Simulation summary

At the HSE06+D3(BJ) level, BSe (R-3m) (at 1 GPa) shows a calculated smallest valence-to-conduction band gap at the same k-point of 3.876 eV.
According to PET-OMAD-S (machine-learned potential), TaNb2B6 (tantalum niobium boride) (No. 166) (remark: without LO-TO splitting) has a top zone-centre optical mode of 778 cm-1.
According to r²SCAN, MgZn2O3 (magnesium zinc oxide) (No. 156) ((0001)-plane biaxial strain: +2%) has a calculated smallest valence-to-conduction band gap at the same k-point of 1.722 eV. Measurements on MgZn2O3 (alloy, P63mc) find a band gap of 3.99 eV (film, optical transmission).
According to r²SCAN, Cs2Pd3Se4 (cesium palladium selenide) (No. 69) has a maximum zone-centre vibrational frequency of the computational cell of 244.5 cm-1.